crystal & space group & case & method & remark & result & experimental value \\
\hline
Al5PAs2Sb2 & P1, #1 & Si_{As} (site 1 of 2), 1-in-6 replacement & LDA & doubtful: it includes the strain energy of another functional's geometry & substitution energy E_sub 1.80 eV & - \\
Ga2AlPAs2 & P3m1 & (11-20) surface, 10.0 Å film & PBE & - & surface formation energy 0.65 J/m2 & - \\
Ga6PAs2Sb3 & Pm, #6 & - & PBE & - & a 5.920 Å; length of lattice vector b 4.204 Å; lattice constant c 12.64 Å & - \\
Ge5Si & P2_1, #4 & neutral Ge_{Si}, 24-atom cell, Ge-rich growth conditions & optB88-vdW & doubtful: it includes the strain energy of another functional's geometry & E_form 0.20 eV & - \\
Li15Si4 & I-43d, #220 & neutral V_{Li} (12-fold site), 38 atoms/cell & PBEsol & - & average outward relaxation of the first-neighbor shell around the defect -0.064 Å; largest host-atom relaxation distance 0.161 Å & - \\
CaAg4Bi2(10-10) slab & R-3m, #166 & 4.2 Å slab & PBE & doubtful & density of states within about 0.2 eV of the Fermi energy 0.198 states/eV per atom & - \\
Sc3In2N5 & Immm, #71 & - & PET-MAD-S 1.6 (machine-learned potential) & - & mean atomic volume 11.8 Å3/atom & - \\
CoNi2B3 & Amm2, #38 & neutral V_{B} (site 3 of 4), 36 atoms/cell & PBE & - & average outward relaxation of the first-neighbor shell around the defect -0.016 Å; largest host-atom relaxation distance 0.075 Å & - \\
zinc-blende GaP & F-43m & (110) surface, 5.8 Å film & PBEsol & - & EA 5.09 eV & electron affinity 3.74 eV ((110) face, photoemission ionisation energy less the band gap) \\
Fe2Co & - & thin (010)-oriented layer, approximately 8 Å thick, {110} in cubic notation, with manganese replacing the outermost iron & r2SCAN & - & work function Φ 4.70 eV & - \\
ScLiSn & F-43m, #216 & neutral Sn_{Sc}, 24 atoms/cell & PBE & - & density of states within about 0.4 eV of the Fermi energy 0.291 states/eV per atom & - \\
BaTl2 & P63/mmc & (10-10) surface, 18.2 Å film & PBEsol & - & density of states within about 0.2 eV of the Fermi energy 0.685 states/eV per atom & - \\
Pb2SnS2Se(11-20) slab & P3m1, #156 & 6.4 Å slab & MACE-MPA-0 (machine-learned potential) & - & surface formation energy 0.35 J/m2 & - \\
CsRbSnBrCl5 & Imm2, #44 & - & PBE & doubtful & hole effective mass (harmonic mean over directions) 1.668 m₀ & - \\
IrPt(010) slab & Pmmn, #59 & 11.6 Å slab & PBE & - & density of states within about 0.2 eV of the Fermi energy 1.429 states/eV per atom & - \\
InGaS2 & - & ultrathin sheet & r2SCAN & - & enthalpy of formation -0.73 eV per atom & - \\
Cd2SSe & P3m1 & Ag substituting for Cd (site 2 of 6), 16.7% Ag & PW91 & - & theoretical largest gap near E_F 0.244 eV; theoretical energy of the lowest unoccupied state relative to the highest occupied state 0.000 eV & - \\
wurtzite SnC(11-20) slab & - & slab thickness 5.3 Å, H-passivated & PBEsol & - & theoretical bandgap 3.00 eV & - \\
LiC6 & P6/mmm & (10-10) surface, 7.5 Å film & PBE & - & work function Φ 5.56 eV & - \\
W2GeSi3 & Amm2 & (010) surface, 9.1 Å film & SevenNet-l3i5 (machine-learned potential) & - & surface formation energy 1.62 J/m2 & - \\
VCoCu & Imm2, #44 & - & r2SCAN+rVV10 & - & N(E_F) 0.679 states/eV per atom; mean Fermi speed 3.454 10⁵ m/s & - \\
orthorhombic PtSi & Pnma & Al substituting for Si, 1 in 16 & PBE & - & a 5.658 Å; length of lattice vector b 3.623 Å; lattice constant c 6.012 Å; mean distance between the dopant and its 8 nearest neighbours 2.662 Å; lattice volume change on a per-atom basis 0.175 % & - \\
Hf3ZrN4 & Pm-3m, #221 & C_{N} (next to 4 Hf and 2 Zr), 1-in-16 replacement & SevenNet-0 (machine-learned potential) & - & substitution energy E_sub 1.17 eV & - \\
3R-ZrCl2 & - & ultrathin sheet, N = 5 layers & PBE+D3(BJ) & - & mean nearest-neighbour (NN) spacing 2.590 Å; thickness between the outermost atoms 29.24 Å; average interlayer distance d 6.452 Å & - \\